DFT results

According to HSE06 hybrid DFT, hexagonal HfSc2B6 (space group P6/mmm) has a volume of 9.9 Å³/atom.

According to r2SCAN meta-GGA, tetragonal iron palladium (space group I41/amd) (biaxially strained by +1% in the (001) plane) (remark: doubtful) has a lowest optical phonon at the zone centre (negative if imaginary) of -219.7 cm⁻¹.

According to r2SCAN meta-GGA, InY4Ga3 (space group P4/mmm) has a formation energy of -0.64 eV/atom.

At the r2SCAN+D3(BJ) level, rhombohedral zirconium(IV) sulfide (space group R-3m) shows a volume of 23.3 Å³/atom.

At the rev-vdW-DF2 level, monoclinic Sr3Mg2As4 (space group C2/m) shows a formation energy of -0.99 eV/atom.

According to MACE-MPA-0 (machine-learned potential), Z-phase TaCrN (space group P4/nmm) (under biaxial strain of +1.5% in the (001) plane, other dimensions fixed) has an energy relative to the unstrained cell of 10.53 meV/atom and a mean in-plane stress, positive in tension of 9.658 GPa.

According to r2SCAN meta-GGA, orthorhombic aluminium oxide (space group Pnma) (remark: doubtful: the cells may differ in a second way, such as a distortion that only some of them made, so their differences needn't come from the stated change) has a mean electronic relative permittivity of 2.786. As measured, Al2O3 (R-3c) has an electronic permittivity of 3.1 (single crystal, 300 K).

According to GW (G₀W₀@r2SCAN), BeCd2Te3 (space group P3m1) (+2.4% biaxial strain in the (0001) plane) has a computed smallest direct gap of 2.111 eV.

At the MS2 level, trigonal NiCu3Ga2 (space group P-3m1) shows a density of states within about 0.2 eV of the Fermi level of 0.518 states/eV per atom.

At the DFT (PBEsol) level, tiemannite (mercuric selenide) (biaxially strained by -2% in the (110) plane) shows a volume of 28.3 Å³/atom. As measured, unstrained HgSe (F-43m) has a volume of 27.98 Å³/atom (diffraction).

According to revPBE0, cubic calcium fluoride (biaxially strained by +2% in the (110) plane) has a computed smallest direct gap of 10.51 eV. Experiment gives unstrained CaF2 (Fm-3m) a smallest direct gap of 12.1 eV (far-UV reflectance).

According to DFT (PBEsol), monoclinic Cd2Zn2TeS3 (space group Cm) has an elastic Debye temperature of 243.7 K.

At the DFT (PBEsol) level, tetragonal MoIrNiZn (space group I-4m2) (in the TaIrNiZn lattice) shows a resistivity times mean free path, ρλ (in the basal plane) of 9.583 10⁻¹⁶ Ω m².

At the HSE06 hybrid DFT level, trigonal lithium indium telluride (space group P-3m1) shows a lowest optical phonon at the zone centre (negative if imaginary) of 82.60 cm⁻¹.

According to PET-MAD-S 1.6 (machine-learned potential), rhombohedral Cs3TlF4 (space group R3m) (biaxially strained by +1% in the (0001) plane) has an energy relative to the unstrained cell of 0.472 meV/atom and a mean in-plane stress, positive in tension of 0.286 GPa.

According to r2SCAN+D3(BJ), trigonal Ca2ZnO3 (space group P-3m1) has a mean electronic relative permittivity of 3.926, a long-wavelength refractive index (mean over directions) of 1.981 and a birefringence (extraordinary less ordinary index) of -0.040.

According to HSE06 hybrid DFT, FrBiBr6 (space group R-3) has a lattice constant a of 10.84 Å, a lattice constant c of 9.593 Å, a density of 4.651 g/cm³, a mean distance to the nearest neighbour of 2.818 Å, a shortest distance from Bi to its first shell of neighbours of 2.665 Å and a longest distance from Bi to its first shell of neighbours of 2.665 Å.

According to r2SCAN meta-GGA, tetragonal Zr3ZnAl2 (space group P4/mmm) has a density of states within about 0.2 eV of the Fermi level of 0.817 states/eV per atom, a Drude plasma energy (mean over directions) of 4.564 eV, a Drude plasma energy (in the basal plane) of 5.104 eV, a Drude plasma energy (along c) of 3.226 eV, a resistivity times mean free path, ρλ (mean over directions) of 10.32 10⁻¹⁶ Ω m² and a resistivity times mean free path, ρλ (in the basal plane) of 8.152 10⁻¹⁶ Ω m².

According to r2SCAN meta-GGA, alpha-Sn (space group Fd-3m) (at 2 GPa) has a lattice constant a of 6.476 Å, a density of 5.805 g/cm³, a mean distance to the nearest neighbour of 2.804 Å, a shortest distance from Sn to its first shell of neighbours of 2.804 Å, a longest distance from Sn to its first shell of neighbours of 2.804 Å and a change in volume of -4.118 %. Experiment gives Sn (alpha, Fd-3m) at ambient pressure a = 6.47 Å (286 K). Experiment gives Sn (grey, diamond, Fd-3m) at ambient pressure a density of 5.75 g/cm³ (298 K).

At the HISS+SOC level, hexagonal LaRh3Ga2 (space group P6/mmm) shows a volume of 17.3 Å³/atom.

At the DFT (PBEsol) level, trigonal MgHg2Zn3S6 (space group P3m1) (remark: doubtful) shows a mean electronic relative permittivity of 6.844 and a long-wavelength refractive index (mean over directions) of 2.616.

According to HSE06 hybrid DFT, ZrNbAl2Ga2 (space group Imm2) has a bulk modulus of 137 GPa.

According to GFN1-xTB (tight binding), trigonal PbGe8Si3 (space group P3m1) (remark: without LO-TO splitting) has a highest zone-center phonon of 371 cm-1.

According to HSE06 hybrid DFT, tetragonal yttrium dicarbide (-1% axial strain in the [110] direction) has a density of states within about 0.2 eV of the Fermi level of 0.223 states/eV per atom, a mean Fermi velocity of 10.53 10⁵ m/s, an energy relative to the unstrained cell of 0.941 meV/atom and a uniaxial stress, positive in tension of -2.146 GPa.